Calculated properties

Calculations on a neutral nickel self-interstitial in cobalt nickel silicide (Co₃NiSi₈) [I4/mmm] (simulation box of 24 atoms) with DFT (PBE) yield a largest atomic shift in the host crystal of 0.130 Å.

Calculations on the (001) surface of ZrTi2N3 [Immm] (13.9 Å film) with DFT (PBE) yield an avg. NN distance r_NN of 2.113 Å, a film thickness t from the outermost nuclear positions of 12.34 Å and a shortest interatomic distance d_min of 2.020 Å.

Calculations on a phosphorus dopant on an arsenic site in CuAu-I GaAlAs₂ (1-in-16 replacement) with DFT-LDA (remark: doubtful: it includes the strain energy of another functional's geometry) yield a substitution energy of -0.2 eV.

With DFT-LDA, we obtain for Ba4 Cl7 I1 [Pm] a direction-averaged optical dielectric constant of 3.714 and a direction-averaged n(0) of 1.927.

With DFT (PBEsol), we obtain for a gallium dopant on a zinc site (site 3 of 3) in magnesium zinc oxide (Mg₂Zn₃O₅) [Cm] (1-in-9 replacement) a calculated largest gap near E_F of 1.455 eV and a calculated gap between the highest occupied and lowest unoccupied levels of 0.000 eV. When Zn0.6Mg0.4O (alloy, wurtzite, P63mc) is measured, the optical gap is 4.35 eV (film, 298 K, direct-gap plot, excitonic edge, barrier layer, optical transmittance).

With DFT (PBE), we obtain for the (110) surface of Ba2YTaO6 [Fm-3m] (9.0 Å film) an ionization energy of 5.3 eV.

Calculations on a freestanding sheet of gallium aluminum telluride (GaAlTe₂) [P3m1] (3 layers thick) with HSE06@PBE yield a calculated minimum direct energy gap of 2.092 eV.

With PBE+D3(BJ), we obtain for a bromine dopant on a tellurium site in Nb1 S2 Ta1 Te2 [P6̄m2] (12.5% Br doping) an average DOS within approximately ±0.4 eV of the Fermi level of 0.664 states/eV per atom.

Calculations on Cs4 Ge1 I12 Sn1 [R3̄m] with PET-OMAD-S (machine-learned potential) yield a bulk modulus B_0 of 12 GPa.

With DFT (PBEsol), we obtain for the zincblende AlP(110) surface [F4̄3m] (7.7 Å thick) an E_surf of 1.0 J m-2.

With r2SCAN meta-GGA, we obtain for K2Ag8Te3Se3 [Pmm2] an average DOS within approximately ±0.4 eV of the Fermi level of 0.341 states/eV per atom.

With DFT-LDA, we obtain for a neutral sulfur vacancy in orthorhombic InS [Pnnm] (32-atom simulation cell, In-rich chemical potentials) (remark: doubtful: it includes the strain energy of another functional's geometry) an E_form of 1.3 eV.

With DFT (PBE), we obtain for the (001) surface of θ-Al2O3 [C2/m] (16.5 Å film) an ionization energy of 6.6 eV.

With DFT (PBE), we obtain for the (100) surface of MgHgZnTe3 [Imm2] (4.5 Å film) an electron affinity (EA) of 3.3 eV.

With DFT (PBE), we obtain for Ag1 Bi1 Br1 Cs2 I5 [I4mm] (remark: doubtful: it includes the strain energy of another functional's geometry) a formation energy of -1.0 eV/atom.

Calculations on a neutral Cu vacancy in Ti2W2Cu [Cm] (25-atom cell, from the pure elements) with optB88-vdW (remark: doubtful: it includes the strain energy of another functional's geometry) yield an E_form of 1.5 eV.

Calculations on a neutral scandium vacancy (site 1 of 2) in gallium scandium oxide (GaSc₃O₆) [R3̄] (vs. pure elements, 40 atoms/cell) with r2SCAN meta-GGA yield an E_form of 15.0 eV.

Calculations on Cd substituting for In in ZnInAlO4 [Imma] (1 in 4) with DFT (PBEsol) yield a calculated largest gap near E_F of 1.666 eV and a calculated gap between the highest occupied and lowest unoccupied levels of 0.000 eV.

With DFT (PBEsol), we obtain for the (100) surface of BiF3 [Pnma] (9.8 Å film) an electron affinity (EA) of 3.3 eV.

With DFT (PBEsol), we obtain for the alpha-Fe(111) surface (4.9 Å thick) (remark: doubtful) an average DOS within approximately ±0.2 eV of the Fermi level of 1.172 states/eV per atom and a spin polarisation in the vicinity of the Fermi level of -32.08 %.

Calculations on Pd [Fm3̄m] with CHGNet 0.3.0 (machine-learned potential) yield an atomic volume of 15 Å³ per atom. When it is measured, the volume is 14.75 Å³/atom (diffraction).

Calculations on In substituting for Tl in NaTl [Fd-3m] (12.5% In) with PBE+D3(BJ) yield an average DOS within approximately ±0.4 eV of the Fermi level of 0.281 states/eV per atom.

With HSE06 hybrid DFT, we obtain for a (112̄0)-oriented surface of strontium magnesium nitride (SrMg₂N₂) [P3̄m1] (5.5 Å thick) an ionization energy of 3.8 eV.

Calculations on C1 Ge3 Si4 [P4̄3m] with PET-OMAD-S (machine-learned potential) yield an atomic volume of 18 Å³ per atom.